G₀W₀@HSE06 predicts that Na3VS4 (I-43m) (start: HSE06) has a lowest direct QP gap from one-shot GW starting from HSE06 of 2.42 eV and an Eg^dir − Eg (HSE06+G0W0) of 0.00 eV. Experimentally, Na3VS4 (P-421c) has an optical gap of 2.1 eV (roughly, at an unstated temperature, by diffuse reflectance, on a powder).
G₀W₀@HSE06 gives trigonal LiBeSi2P (P3m1) (start: HSE06) a lowest direct QP gap from one-shot GW starting from HSE06 of 2.68 eV and an Eg^dir − Eg (HSE06+G0W0) of 1.08 eV.
G₀W₀@HSE06 gives rhombohedral CaAl2As2 (R-3m) (start: HSE06) a lowest direct QP gap from one-shot GW starting from HSE06 of 2.05 eV and an Eg^dir − Eg (HSE06+G0W0) of 0.82 eV.
G₀W₀@HSE06 predicts that orthorhombic Na3O(NO2) (Amm2) (start: HSE06) has a lowest direct QP gap from one-shot GW starting from HSE06 of 4.38 eV and an Eg^dir − Eg (HSE06+G0W0) of 0.04 eV.
G₀W₀@HSE06 gives orthorhombic SrZrO3 (Pnma) (start: HSE06) a lowest direct QP gap from one-shot GW starting from HSE06 of 6.36 eV and an Eg^dir − Eg (HSE06+G0W0) of 0.05 eV.